Simulation summary

| compound | space group | case | method | remark | result | measured |
|---|---|---|---|---|---|---|
| Ge2O8SiSn | Immm | - | LDA | - | hole mass (harmonic mean over directions) 1.296 m_e | - |
| CdHgS4Zn2 | R3m | - | MACE-MPA-0 (machine-learned potential) | without LO-TO splitting | highest zone-center phonon 307 cm⁻¹ | - |
| Hf3TiCN3 | Pm-3m | - | MACE-MPA-0 (machine-learned potential) | - | longitudinal speed of sound in a polycrystal 6.863 km/s; transverse speed of sound in a polycrystal 4.022 km/s; elastic Debye temperature 591.0 K | - |
| AgBaZn2 | R-3m | - | PBEsol | - | resistivity times mean free path, ρλ (mean over directions) 13.11 10⁻¹⁶ Ω m²; resistivity times mean free path, ρλ (in the basal plane) 11.39 10⁻¹⁶ Ω m²; resistivity times mean free path, ρλ (along c) 18.79 10⁻¹⁶ Ω m²; Poisson's ratio (Hill average) 0.352; longitudinal speed of sound in a polycrystal 3.170 km/s; transverse speed of sound in a polycrystal 1.513 km/s | - |
| Ga2Mg | P6/mmm | - | PET-OMat-S (machine-learned potential) | - | volume 19.0 Å³ per atom | Ga2Mg (P63/mmc): volume = 19.01 Å³/atom (diffraction) |
| B20 NiSi | - | biaxially strained by -1% in the (001) plane | r²SCAN | - | lowest optical phonon at the zone centre (negative if imaginary) 108.2 cm⁻¹ | - |
| MoN2 | P6_3/mmc | uniaxial strain ε = +0.8% along [1-100] | PET-OMat-S (machine-learned potential) | - | energy relative to the unstrained cell 0.793 meV/atom; uniaxial stress, positive in tension 3.614 GPa | - |
| Al2Ru | Fddd | uniaxial strain ε = -0.75% along [010] | LAK | - | energy relative to the unstrained cell 0.785 meV/atom; uniaxial stress, positive in tension -2.372 GPa | - |